| Formula | Space group | Case | Functional | Remark | Result | lab value |
|---|---|---|---|---|---|---|
| AgCuSb | P4/nmm, No. 129 | - | HSE12 | - | electronic density of states near the Fermi level (within about 0.4 eV) 0.239 states/eV per atom | - |
| PtNiSi | P4/nmm, No. 129 | - | DFT-HSE06 | - | electronic density of states near the Fermi level (within about 0.4 eV) 0.089 states/eV per atom | - |
| Hf4SnPbAs6 | I-42m | +1.6% biaxial strain in the (100) plane, other dimensions held | DFT-r2SCAN | doubtful | electronic density of states near the Fermi level (within about 0.4 eV) 0.400 states/eV per atom; E_strain 8.598 meV per atom | - |
| WC-type vanadium mononitride | - | - | DFT-r2SCAN | - | electronic density of states near the Fermi level (within about 0.4 eV) 0.203 states/eV per atom; isotropic shear modulus μ (Hill approximation) 277.4 GPa; Hill-averaged Young's modulus 660.7 GPa; elastic stiffness c11 668.0 GPa; elastic stiffness c12 200.8 GPa; elastic stiffness c13 132.6 GPa | VN (Fm-3m): shear modulus 159 GPa (isotropic average); VN (NaCl type, Fm-3m): Young's modulus 357 GPa |
| Si13C | I-4m2 | - | rVV10 | - | electronic density of states near the Fermi level (within about 0.4 eV) 0.050 states/eV per atom | - |
| La2PdSn | P4/mmm | - | DFT-PBEsol | - | electronic density of states near the Fermi level (within about 0.4 eV) 0.885 states/eV per atom; isotropic shear modulus μ (Hill approximation) 19.18 GPa; Hill-averaged Young's modulus 51.94 GPa; highest Γ-point phonon frequency of the simulation cell 176.5 1/cm; Voigt-Reuss-Hill Poisson ratio ν_VRH 0.354; longitudinal sound velocity vl (polycrystalline) 3.246 km/s | - |
| BaCd2Sb2 | Fmmm, No. 69 | - | DFT-HSE06 | - | electronic density of states near the Fermi level (within about 0.4 eV) 0.042 states/eV per atom; highest Γ-point phonon frequency of the simulation cell 146.6 1/cm | - |
| La2CoRhSi6 | Amm2, No. 38 | - | r²SCAN+rVV10 | - | electronic density of states near the Fermi level (within about 0.4 eV) 0.332 states/eV per atom; mixing energy relative to LaCoSi3 and LaRhSi3 in the I4mm structure -2.382 meV per atom | - |
| Fe2CoSi | I-4m2, No. 119 | - | DFT-HSE06 | - | electronic density of states near the Fermi level (within about 0.4 eV) 0.193 states/eV per atom; spin polarization P close to the Fermi level 23.05 %; maximum spin magnetic moment on a single atom 3.177 μB | - |
| Lu3ScZn2In2 | I4mm | - | rev-vdW-DF2 | - | electronic density of states near the Fermi level (within about 0.4 eV) 0.650 states/eV per atom | - |
| L12 MnPt3 | Pm-3m, No. 221 | - | DFT-r2SCAN | - | electronic density of states near the Fermi level (within about 0.4 eV) 0.658 states/eV per atom; spin polarization P close to the Fermi level 13.64 %; maximum spin magnetic moment on a single atom 4.122 μB | ordered moment 3.6 μB (for Mn, 77 K, neutron diffraction with magnetization) |
| ZrWSn2Se8 | C2/m, No. 12 | - | AM05 | - | electronic density of states near the Fermi level (within about 0.4 eV) 0.490 states/eV per atom | - |
| Pt6MgAl | Fm-3m, No. 225 | - | DFT-r2SCAN | - | electronic density of states near the Fermi level (within about 0.4 eV) 0.638 states/eV per atom; highest Γ-point phonon frequency of the simulation cell 284.0 1/cm; mixing energy relative to Pt3Al and Pt3Mg in the I4/mcm structure 0.731 meV per atom | - |
| BaMnNiAs2 | F222 | - | vdW-DF-cx | - | electronic density of states near the Fermi level (within about 0.4 eV) 0.731 states/eV per atom; spin polarization P close to the Fermi level 17.62 %; maximum spin magnetic moment on a single atom 2.866 μB | - |
| YTiN2 | C2/m, No. 12 | - | DFT-PBEsol | - | electronic density of states near the Fermi level (within about 0.4 eV) 0.322 states/eV per atom | - |
| Y3GeC | Pm-3m, No. 221 | - | r²SCAN-L | - | electronic density of states near the Fermi level (within about 0.4 eV) 0.429 states/eV per atom | - |
| HfTi3Mo2Pt2 | I4mm | - | DFT-PBEsol | - | electronic density of states near the Fermi level (within about 0.4 eV) 0.690 states/eV per atom; isotropic shear modulus μ (Hill approximation) 59.59 GPa; Hill-averaged Young's modulus 162.3 GPa; highest Γ-point phonon frequency of the simulation cell 299.1 1/cm; mixing energy relative to Hf2MoPt and Ti2MoPt in the P4/mmm structure 17.87 meV per atom; Voigt-Reuss-Hill Poisson ratio ν_VRH 0.362 | - |
| Nb5WC3N3 | P3m1, No. 156 | - | DFT (LDA) | - | electronic density of states near the Fermi level (within about 0.4 eV) 0.349 states/eV per atom | - |
| Mn2Au3Cu | P4/mmm | - | DFT-PBEsol | - | electronic density of states near the Fermi level (within about 0.4 eV) 0.531 states/eV per atom; isotropic shear modulus μ (Hill approximation) 46.30 GPa; Hill-averaged Young's modulus 125.9 GPa; highest Γ-point phonon frequency of the simulation cell 214.0 1/cm; maximum spin magnetic moment on a single atom 3.801 μB; Voigt-Reuss-Hill Poisson ratio ν_VRH 0.359 | - |
| Ti3W2Si2C7 | R3m, No. 160 | - | DFT-r2SCAN | - | electronic density of states near the Fermi level (within about 0.4 eV) 0.255 states/eV per atom | - |
| Co3NiV2Si6 | Fmm2, No. 42 | - | AM05 | - | electronic density of states near the Fermi level (within about 0.4 eV) 0.359 states/eV per atom; mixing energy relative to Co2VSi3 and Ni2VSi3 in the P-4m2 structure -27.20 meV per atom | - |
| Ni3Sb | P63/mmc | - | DFT-HSE06 | - | electronic density of states near the Fermi level (within about 0.4 eV) 0.446 states/eV per atom; highest Γ-point phonon frequency of the simulation cell 257.7 1/cm | - |
| VMo | Pm-3m, No. 221 | 1/1 superlattice | DFT-PBEsol | - | electronic density of states near the Fermi level (within about 0.4 eV) 0.815 states/eV per atom; isotropic shear modulus μ (Hill approximation) 75.67 GPa; Hill-averaged Young's modulus 205.7 GPa; direction-averaged Drude plasma frequency 8.027 eV; (ρλ)_avg over directions 5.964 10⁻¹⁶ Ω m²; Voigt-Reuss-Hill Poisson ratio ν_VRH 0.359 | - |
| NbW3Ni2Al6 | R3m, No. 160 | - | DFT-r2SCAN | - | electronic density of states near the Fermi level (within about 0.4 eV) 0.323 states/eV per atom; highest Γ-point phonon frequency of the simulation cell 591.6 1/cm; mixing energy relative to W2NiAl3 and Nb2NiAl3 in the R-3m structure -13.73 meV per atom | - |
| TaTi2Co9 | P-3m1, No. 164 | - | DFT-r2SCAN | - | electronic density of states near the Fermi level (within about 0.4 eV) 1.049 states/eV per atom; highest Γ-point phonon frequency of the simulation cell 303.2 1/cm | - |
| N2Te3O | Cc | - | r²SCAN+rVV10 | - | electronic density of states near the Fermi level (within about 0.4 eV) 0.221 states/eV per atom | - |
| La6Cu3Ni | Amm2 | - | DFT-PBEsol | - | electronic density of states near the Fermi level (within about 0.4 eV) 1.109 states/eV per atom; highest Γ-point phonon frequency of the simulation cell 126.5 1/cm | - |
| PbGe5C2 | Pmm2, No. 25 | - | HISS+SOC | - | electronic density of states near the Fermi level (within about 0.4 eV) 0.025 states/eV per atom | - |
| Pt2Pd2Cd | Immm, No. 71 | - | DFT-r2SCAN | - | electronic density of states near the Fermi level (within about 0.4 eV) 0.980 states/eV per atom; highest Γ-point phonon frequency of the simulation cell 204.8 1/cm | - |
| ordered Ti3Te0.5Se1.5 | Amm2, No. 38 | - | rMS-RPBEl | - | electronic density of states near the Fermi level (within about 0.4 eV) 0.610 states/eV per atom | - |
| Ta4Nb4NiPd3 | I4mm, No. 107 | at a pressure of 6 GPa | optB88-vdW | - | electronic density of states near the Fermi level (within about 0.4 eV) 0.761 states/eV per atom | - |
| CuPS | Pnma, No. 62 | - | AM05 | - | electronic density of states near the Fermi level (within about 0.4 eV) 0.111 states/eV per atom | - |